Calculations on Al7 Ba2 Sn1 [P4̄m2] with PBEsol yield a C33 of 108.3 GPa, a C44 of 48.80 GPa, an isotropic Poisson ratio (VRH) of 0.218, a polycrystalline longitudinal elastic wave velocity vl of 5.040 km s⁻¹, a transverse wave speed cT in a polycrystalline solid of 3.027 km s⁻¹ and a Debye temperature derived from elastic moduli of 346.3 K.

Calculations on Al6 Cu1 Ga1 La2 [P4mm] with HSE06 yield a formation energy per atom of -0.52 eV per atom.

With HLE17, we obtain for Al1 Ca2 Ge1 P1 [P2₁/m] a calculated minimum direct band gap of 0.398 eV.

With r2SCAN, we obtain for Mg3 S2 Se4 Zn3 [Cm] a cell volume per atom of 23.3 Å³/atom.

Calculations on Al1 Ga4 N4 P1 [Cm] with HSE06 yield a formation energy per atom of -0.57 eV per atom.

With PBEsol, we obtain for Be1 Cd1 S1 Se1 [Pmm2] a minimum optical phonon frequency ω_min at the Γ point (imaginary modes negative) of 82.35 cm-1, a mean high-frequency relative permittivity of 6.563 and an orientationally averaged refractive index in the long-wavelength limit of 2.562.

Calculations on C1 O1 Zr2 [P4/mmm] with HSE06 yield a cell volume per atom of 12.3 Å³/atom.

With PBEsol, we obtain for Nb3 Si2 [P4/mbm] a formation energy per atom of -0.71 eV per atom.

Calculations on Ni1 Pd1 Sn4 [P4/mmm] (external pressure of 4 GPa) with PET-OMat-S (machine-learned potential) yield a cell volume per atom of 21.1 Å³/atom.

Calculations on Al1 B1 [R3̄m] with r2SCAN+rVV10 yield an average DOS within approximately ±0.2 eV of the Fermi level of 0.182 states/eV per atom, an average band velocity magnitude at EF of 13.78 10⁵ m/s, a direction-averaged Drude plasma frequency of 9.833 eV, an ωp (basal plane) of 9.943 eV, a Drude plasma frequency for light polarized along c of 9.611 eV and a ρ × λ (directional average) of 7.702 10⁻¹⁶ Ω m².

Calculations on Ag3 Ca1 Zn2 [Cmmm] with vdW-DF2 yield a calculated band gap of 0.00 eV.

With r2SCAN, we obtain for Nb1 Ru1 [Cmcm] an average DOS within approximately ±0.2 eV of the Fermi level of 0.695 states/eV per atom, an average band velocity magnitude at EF of 4.275 10⁵ m/s, a direction-averaged Drude plasma frequency of 5.123 eV and a ρ × λ (directional average) of 9.566 10⁻¹⁶ Ω m².

With r2SCAN, we obtain for Ba1 La2 Pt1 [R3m] a density ρ of 6.106 g cm⁻³, a mean nearest-neighbour (NN) spacing of 3.274 angstrom, a length of lattice vector a of 4.339 angstrom, a c of 30.54 angstrom and a mean distance between the platinum site and the 6 closest atoms of 2.937 angstrom.

Measurements on VFeCoSi (alloy, Fm-3m) find a saturation moment per atom of 0.525 μB (film, 10 K, saturation magnetisation). Calculations on quaternary Heusler VFeCoSi with PBEsol yield a net magnetic moment μ of 0.48 Bohr magnetons per atom.

Calculations on Ba1 Br1 H1 O1 [P6₃mc] with r2SCAN yield a formation energy per atom of -2.24 eV per atom.

With HSE06, we obtain for Ca1 Sn1 Zn1 [P6₃mc] (external pressure of 1 GPa) an average DOS within approximately ±0.2 eV of the Fermi level of 0.075 states/eV per atom.